DFT results

Formula & Symmetry & Case & Method & Remark & Result & experimental value \\
\hline
In$_{3}$Ga$_{2}$Sb$_{5}$ & I-4m2 & - & PBEsol & - & heat of formation -0.08 eV atom⁻¹ & - \\
TaWMo (1 0 0) & I4mm & 12.7 Å film & r²SCAN & - & electronic density of states near the Fermi level (within about 0.2 eV) 0.750 states/eV per atom & - \\
LaPdAg2In4 & R-3m & neutral In vacancy (4-fold site), 32-atom cell & TM & - & electronic density of states near the Fermi level (within about 0.4 eV) 0.446 states/eV per atom & - \\
CoNiCu$_{2}$ (11-20) & P-6m2 & 6.2 Å film & PBEsol & - & electronic density of states near the Fermi level (within about 0.2 eV) 1.029 states/eV per atom; spin polarization around the Fermi energy -62.83 %; maximum site-projected spin moment 1.842 μ_B & - \\
Fe$_{7}$Co & P4/mmm & - & vdW-DF2 & - & volume 12.2 A^3/atom & - \\
Zr$_{2}$Ta$_{3}$Si$_{4}$ & P2$_{1}$/c & - & r²SCAN & - & electronic density of states near the Fermi level (within about 0.4 eV) 0.326 states/eV per atom & - \\
triclinic La$_{2}$W$_{2}$O$_{9}$ & - & - & PBEsol & - & cell parameter a 6.986 Å; b lattice parameter 7.243 Å; cell parameter along the c axis 7.306 Å & a = 7.249, b = 7.288, c = 7.043 Å (neutron powder diffraction, on the paper's own axes) \\
Rb$_{4}$Au$_{2}$O (0 1 0) & C2/m & 6.5 Å film & HSE06 & - & EA 1.50 eV & - \\
Mg$_{3}$LaY$_{2}$Ir$_{3}$ (0 1 0) & Amm2 & 12.5 Å film & HSE06 & - & electron work function 2.99 eV & - \\
KRbMnF$_{5}$ & Pmmm & - & r²SCAN & doubtful & hole effective mass (harmonic mean over directions) 1.563 m0 & - \\
delta-Pd$_{2}$Al$_{3}$ & - & substitutional vanadium on the Pd site, 1 in 18 & MS-PBEl & - & electronic density of states near the Fermi level (within about 0.4 eV) 0.275 states/eV per atom; spin polarization around the Fermi energy 2.59 %; cell spin magnetic moment 3.307 μ_B; maximum site-projected spin moment 2.376 μ_B & - \\
Sn$_{2}$S$_{3}$Te & C2/m & 2D sheet, 2 layers & mTASK & - & EA 4.76 eV & - \\
CaAgCu$_{2}$Ni$_{2}$ & Imm2 & - & vdW-DF2 & - & electronic density of states near the Fermi level (within about 0.4 eV) 0.882 states/eV per atom & - \\
Fe$_{3}$B$_{2}$ & P4/mbm & $\mathrm{Mn_{Fe}}$ defect (4-fold site), 1 in 24 & PBEsol & - & electronic density of states near the Fermi level (within about 0.4 eV) 0.792 states/eV per atom; spin polarization around the Fermi energy -17.69 %; cell spin magnetic moment 40.56 μ_B; maximum site-projected spin moment 1.898 μ_B & - \\
Ag2SnTe3 & Fdd2 & (010) surface, 13.5 Å film & r²SCAN & doubtful: it includes the strain energy of another functional's geometry & surface energy γ 0.29 J m-2 & - \\
Ca$_{2}$Mg$_{3}$Zn & P6$_{3}$/mmc & - & LDA & doubtful: it includes the strain energy of another functional's geometry & heat of formation -0.16 eV atom⁻¹ & - \\
Ca3Bi2Sb & P63/mcm & Ti substituting for Ca, 16.7% Ti & HSE06 & doubtful: a missing or small moment may come from starting with too little spin, or none & cell spin magnetic moment 0.000 μ_B; maximum site-projected spin moment 0.000 μ_B & - \\
PdAu$_{3}$Ag$_{5}$Sn$_{3}$ & P3m1 & - & HISS & - & electronic density of states near the Fermi level (within about 0.4 eV) 0.277 states/eV per atom & - \\
Co8Au & I4/mmm & - & HSE06 & - & electronic density of states near the Fermi level (within about 0.2 eV) 0.324 states/eV per atom; spin polarization around the Fermi energy -41.64 %; maximum site-projected spin moment 2.013 μ_B & - \\
TiSn4S5Se5 & - & neutral Se vacancy (site 4 of 5) in a sheet, 30-atom cell & HSE06 & - & valence band maximum below the vacuum level 6.31 eV & - \\
Zr2TaFe & P4mm & (110) surface, 10.9 Å film & LDA & - & calculated band gap 0.00 eV & - \\
LaAu2GaSi & P4/nmm & (100) surface, 8.7 Å film & PBEsol & - & surface energy γ 1.28 J m-2 & - \\
ThPtAl & P-62m & - & r²SCAN & - & electronic density of states near the Fermi level (within about 0.2 eV) 0.401 states/eV per atom & - \\
Ti3C2Si & P63/mmc & Sn substituting for Si, 1 in 8 & HSE06 & doubtful: it includes the strain energy of another functional's geometry & substitutional energy 0.56 eV & - \\
YScAgIn & F-43m & neutral $\mathrm{Ag_{In}}$ defect, 32-atom cell, from the pure elements & r²SCAN+SOC & - & E$_{f}$ 0.78 eV & - \\
MgLaAg2 & P63/mmc & (11-20) surface, 9.6 Å film & r²SCAN & - & electronic density of states near the Fermi level (within about 0.2 eV) 0.748 states/eV per atom & - \\
BeSb2 & C2/c & As substituting for Sb (site 2 of 5), 1 in 32 & r²SCAN & - & cell parameter a 11.89 Å; b lattice parameter 11.89 Å; cell parameter along the c axis 9.290 Å; average distance from the dopant site to its 2 nearest neighbors 2.298 Å; ΔV/V (per-atom volumes) -0.948 % & - \\
tantalum triselenide & P2$_{1}$/m & 2D sheet, 1 layer & LDA & - & electronic density of states near the Fermi level (within about 0.2 eV) 0.143 states/eV per atom & - \\
LaFeSi$_{2}$ (0 0 1) & Cmcm & 10.0 Å film & SCAN+rVV10 & doubtful & electron work function 3.73 eV & - \\
MnCr$_{2}$GeS$_{6}$ & R3 & neutral $\mathrm{H_{i}}$ defect, 30-atom cell & r²SCAN+rVV10 & - & cell spin magnetic moment 32 μ_B; maximum site-projected spin moment 4.301 μ_B & - \\
InGaSe$_{2}$ & Pmm2 & - & MACE-MPA-0+D3(BJ) (machine-learned potential) & - & G$_{Hill}$ 16.10 GPa; isotropic Young's modulus in the Voigt–Reuss–Hill (VRH) scheme 41.13 GPa; Voigt-Reuss-Hill Poisson ratio ν$_{VRH}$ 0.277 & - \\
RuFe$_{2}$Ga & F-43m & - & PBEsol & - & electronic density of states near the Fermi level (within about 0.4 eV) 1.041 states/eV per atom; spin polarization around the Fermi energy 3.98 %; maximum site-projected spin moment 2.583 μ_B & - \\